Calculated properties

* TiAg (Pmma): r2SCAN ΔE_f 0.0 eV per atom [expt.: TiAg (P4/nmm): formation enthalpy -3.199 kJ/mol, or -0.01658 eV/atom (powder, direct synthesis calorimetry)]